Computed values

Sr2NiMoO6 (strontium nickel molybdate) (Fm-3m, no. 225); r2SCAN+U; avg. Bader charge (Sr): 1.65 e; avg. Bader charge (Ni): 1.38 e; avg. Bader charge (Mo): 2.89 e; avg. Bader charge (O): -1.26 e
Rh3ScSi7 (R-3c, no. 167); DFT (r2SCAN); C_abs/V of a small sphere in water (400–700 nm): 8.0 μm²/μm³; C_abs/V of a small sphere in water (700–1350 nm): 2.7 μm²/μm³
Fe7Ba2O18 (P-1, no. 2); r2SCAN+U; ΔE_f: -1.47 eV atom⁻¹
Am2FeSbO7 (Imma, no. 74); hybrid DFT (HSE06); computed band gap: 2.20 eV
Pb2Zn2KRb3 (Pm, no. 6); hybrid DFT (HSE06); computed band gap: 0.47 eV
HgKSbS3 (C2/c, no. 15); r2SCAN+rVV10; ΔE_f: -0.66 eV atom⁻¹
NpYK2O6 (Fm-3m, no. 225); DFT (r2SCAN); mean K Bader volume: 18.3 Å³; mean Y Bader volume: 12.4 Å³; mean Np Bader volume: 13.0 Å³; mean O Bader volume: 15.4 Å³
SnBiTlTe3 (P2_1/m, no. 11); r2SCAN+rVV10; ΔE_hull: 43 meV/atom; cohesive energy E_c: 2.93 eV atom⁻¹; density ρ: 7.30 g/cc; ΔH_f (incl. SOC): -0.221 eV atom⁻¹
In2La5Si (Pbam, no. 55); DFT (r2SCAN); La 5d projected DOS at the Fermi level (states/eV per La atom): 0.78; La 4f projected DOS at the Fermi level (states/eV per La atom): 0.097; In 5s projected DOS at the Fermi level (states/eV per In atom): 0.025; In 5p projected DOS at the Fermi level (states/eV per In atom): 0.52; Si 3p projected DOS at the Fermi level (states/eV per Si atom): 0.38
CaPd6Pt6 (Immm); DFT (r2SCAN); unscreened Drude plasma frequency ħω_p: 4.06 eV; minimum Drude plasma frequency over polarization directions: 3.68 eV; lowest plasmon excitation energy: 7.74 eV; quasi-static Q_LSPR (−ε_1/ε_2) at 633 nm: 0.72; solar absorptance α_s (opaque): 28 %; daylight transmission at 10 nm thickness: 24 %
LaCa2SbO6 (R-3, no. 148); hybrid DFT (HSE06); computed direct band gap: 6.00 eV; computed band gap with SOC: 5.62 eV; computed minimum direct band gap with spin-orbit coupling: 6.00 eV
Ba2Zn6GaAl (C2/m); DFT (r2SCAN); n(Ba 5p) per atom summed over filled states: 6.0; Ba 5p-band center vs. E_F (occupied states): -13.78 eV; n(Zn 3d) per atom summed over filled states: 10; Zn 3d-band center vs. E_F (occupied states): -7.56 eV; n(Ga 4s) per atom summed over filled states: 1.6; Ga 4s-band center vs. E_F (occupied states): -6.25 eV
GaInZnTe4 (I-4, no. 82); r2SCAN shifted to the HSE06 gap with spin–orbit coupling; refractive index at 589 nm (E ⊥ c): 3.63; refractive index along the c axis at 589 nm: 3.50
Zr3Lu4O12 (P-1, no. 2); DFT (r2SCAN); E(VB) − E(VB−1): 0.00 eV
CsCrUO6(OH)·H2O (P21/c); DFT (r2SCAN); Cr quadrupolar coupling constant C_Q (absolute value): 5.22 MHz; highest Cr NQR frequency: 2.97 MHz; principal EFG component V_zz at the U site: 98.2 ×10²¹ V/m²; electric field gradient asymmetry η at the uranium nucleus: 0.09
PdIrSrSi2 (I-4m2, no. 119); DFT (r2SCAN); CIE 1976 lightness: 74; a*: 4; b* coordinate in CIELAB colour space: 13; C* (CIELAB color): 13
PuAu2Rb2Se4 (C2/m, no. 12); r2SCAN+rVV10; V/N: 27.1 Å^3/atom
BaZn2SnBi (P4/nmm); r2SCAN+rVV10; ε_2 at 3 eV excluding the intraband (Drude) term: 18; ε_2 at 5 eV excluding the intraband (Drude) term: 6.0
Cu2NiLa (P-1, no. 2); DFT (r2SCAN); n(Cu 3d) per atom summed over filled states: 9.7; Cu 3d-band center vs. E_F (occupied states): -3.07 eV
C3H4N3ORbS3 (P-1, no. 2); r2SCAN+rVV10; V/N: 13.9 Å^3/atom [measured: volume 14.56 Å³/atom (299 K, diffraction)]
Pt4RhHf (C2/m, no. 12); DFT (r2SCAN); V/N: 15.7 Å^3/atom
VTiAc2O6 (P2_1/c, no. 14); r2SCAN+U; ΔE_hull: 0.0 meV/atom; density ρ: 8.36 g/cc; ΔH_f (incl. SOC): -3.446 eV atom⁻¹
Ru5W (P-62m, no. 189); DFT (r2SCAN); shear modulus G: 197 GPa; Young's modulus: 494 GPa; ν: 0.25; density ρ: 13.7 g/cc; bulk modulus (K): 336 GPa; Ranganathan–Ostoja-Starzewski anisotropy index: 0.04
Ga9Ni2Ba3 (Immm, no. 71); DFT (r2SCAN); n(Ga 4p) per atom summed over filled states: 2.4; Ga 4p-band center vs. E_F (occupied states): -3.12 eV
PuTh2Sr3As6 (C2/m, no. 12); r2SCAN+rVV10; m_e* along b: 6.5 m_0; m_e* at 3° from [101]: 8.9 m_0; m_e* at 3° from [10−1]: 14 m_0
CuCo2Y3 (P4/mmm, no. 123); DFT (r2SCAN); bare plasma frequency ω_pl: 3.21 eV; root mean square (RMS) electron velocity on the Fermi surface: 3.92 ×10⁵ m/s; ρλ: 19.9 ×10⁻¹⁶ Ω m²; smallest intraband plasma frequency: 2.25 eV; maximum plasma frequency: 3.60 eV; ρ × λ (best axis): 15.9 ×10⁻¹⁶ Ω m²
tavorite iron fluorosulfate (P-1, no. 2); r2SCAN+U; hole effective mass at 21° from [1−1−1]: 2.5 m_0; hole effective mass at 10° from [110]: 5.3 m_0; hole effective mass at 13° from [01−1]: 15 m_0
AlPd8Ge2 (Immm, no. 71); DFT (r2SCAN); avg. Bader charge (Pd): -0.35 e; avg. Bader charge (Al): 1.84 e; avg. Bader charge (Ge): 0.48 e
Sn2CuPd4La (R-3m, no. 166); DFT (r2SCAN); DOS at E_F: 0.53 per eV per atom
MgAsS2Br (C2/m, no. 12); r2SCAN+rVV10 shifted to the HSE06 gap; refractive index extrapolated to infinite wavelength: 2.62; high-frequency dielectric constant: 6.89; refractive index at 589 nm: 2.95; optical birefringence (λ → ∞): 0.467; birefringence at 589 nm: 0.729; lowest photon energy with direct absorption coefficient α_dir ≥ 1 μm⁻¹: 2.18 eV
V4OF11 (P1, no. 1); r2SCAN+U; linear pressure coefficient of E_g: -15.6 meV/GPa; computed slope of E_g versus the natural logarithm of volume: 0.40 eV; d(log moment)/d(log volume): 0.03; bulk modulus (K): 25.4 GPa
IrSrBaO4 (I4mm, no. 107); DFT (r2SCAN); ΔE_f: -2.14 eV atom⁻¹